First-principles data

## LaNi4Ga (P-6m2, hexagonal)
MACE-MPA-0 (machine-learned potential) results
atomic volume: 15.0 Å³ per atom

## rutile-type tungsten dioxide
DFT-PBEsol results
atomic volume: 11.0 Å³ per atom
measured: WO2 (P21/c): volume = 11.09 Å³/atom (diffraction)

## Cd3Al2Sn3C2 (P-6m2, hexagonal), pressure: 3 GPa
PET-OMat-S (machine-learned potential) results
atomic volume: 21.1 Å³ per atom

## ordered Ta0.5Nb0.5N (P-62m, hexagonal)
DFT-PBE results
atomic volume: 10.9 Å³ per atom

## Sr2IrO4 (I4/mmm)
DFT-PBEsol results
atomic volume: 13.7 Å³ per atom
measured: Sr2IrO4 (I41/acd): volume = 13.89 Å³/atom (diffraction)

## L21 MnNi2Ge
SevenNet-0 (machine-learned potential) results
atomic volume: 12.2 Å³ per atom

## KCuO2 (Cmcm)
PET-MAD-S 1.6+D3(BJ) (machine-learned potential) results
atomic volume: 17.0 Å³ per atom
measured: volume = 17.33 Å³/atom (diffraction)

## auricupride (Cu3Au)
DFT-PBEsol results
atomic volume: 12.7 Å³ per atom
measured: volume = 13.08 Å³/atom (diffraction)

## Ti3TaSi4 (Pmmm)
TPSS results
atomic volume: 14.6 Å³ per atom

## face-centered cubic rhodium, pressure: 9 GPa
DFT-PBEsol results
atomic volume: 13.2 Å³ per atom
measured: Rh (Fm-3m) at ambient pressure: volume = 13.75 Å³/atom (diffraction)

## 21R-silicon carbide
SevenNet-0 (machine-learned potential) results
atomic volume: 10.5 Å³ per atom
measured: SiC (P3m1): volume = 10.34 Å³/atom (diffraction)

## Zn2HgS2Se (Cm, monoclinic)
Stillinger-Weber (force field) results
atomic volume: 22.6 Å³ per atom

## Hg7S5Se2 (R3m, rhombohedral)
DFT-PBEsol results
atomic volume: 26.5 Å³ per atom

## InGaAlN3 (Cm, monoclinic), Cm site ordering, fraction of unlike pairs = 71%
MACE-MPA-0 (machine-learned potential) results
atomic volume: 12.5 Å³ per atom

## ordered CuS0.5Se0.5 (P-6m2, hexagonal), pressure: 9 GPa
SevenNet-0 (machine-learned potential) results
atomic volume: 17.0 Å³ per atom

## In2Ga2As3Sb (Pm, monoclinic), (001) plane strained biaxially by +3%
DFT-PBEsol results
atomic volume: 27.9 Å³ per atom

## Li4MnTeO6 (C2, monoclinic)
PBE+U results
atomic volume: 10.1 Å³ per atom

## nickel arsenide (Cmc21, orthorhombic)
PET-OMat-S (machine-learned potential) results
remark: doubtful
atomic volume: 14.4 Å³ per atom
measured: volume = 14.27 Å³/atom (diffraction)

## sulfur (Pm-3m, cubic)
DFT-PBE results
atomic volume: 17.4 Å³ per atom
measured: S (Fddd): volume = 25.76 Å³/atom (298 K, diffraction)

## ordered Mg0.2Zn0.8O (P3m1, trigonal), (0001) plane strained biaxially by +0.5%
rigid-ion Morse (force field) results
atomic volume: 11.7 Å³ per atom

## Hf3NbC4 (Pm-3m, cubic), pressure: 16 GPa
DFT-PBEsol results
atomic volume: 11.3 Å³ per atom

## MgPb3 (P-6m2, hexagonal)
DFT-PBE results
atomic volume: 29.7 Å³ per atom

## LiInHf2O6 (R3, rhombohedral), -2% strain applied along the [0001] axis
MACE-MPA-0 (machine-learned potential) results
atomic volume: 12.4 Å³ per atom

## In3GaN4 (C2/m), +1.6% biaxial strain in the (001) plane
PET-MAD-S 1.6 (machine-learned potential) results
atomic volume: 12.1 Å³ per atom

## LaAgOTe (P3m1, trigonal)
DFT-PBEsol results
atomic volume: 25.1 Å³ per atom

## ordered Hf0.25Ti0.75O2 (C222, orthorhombic)
SevenNet-l3i5 (machine-learned potential) results
atomic volume: 12.4 Å³ per atom

## tetragonal hafnium oxide
PBEsol+U results
atomic volume: 10.9 Å³ per atom
measured: HfO2 (P21/c): volume = 11.53 Å³/atom (diffraction)

## hexagonal barium iodide
PET-OMAD-S (machine-learned potential) results
atomic volume: 40.2 Å³ per atom
measured: BaI2 (Pnma): volume = 42.18 Å³/atom (diffraction)

## YGaAlN3 (Cc, monoclinic)
DFT-PBEsol results
atomic volume: 12.7 Å³ per atom

## La2CoNiTe6 (R-3)
MACE-MPA-0 (machine-learned potential) results
atomic volume: 26.5 Å³ per atom

## Ni8Ge3Si5 (Pm), -0.75% biaxial strain in the (001) plane
DFT-PBEsol results
atomic volume: 12.2 Å³ per atom

## ordered ZrSi0.75Ge0.25 (P2/m, monoclinic)
PET-OMat-S (machine-learned potential) results
atomic volume: 18.6 Å³ per atom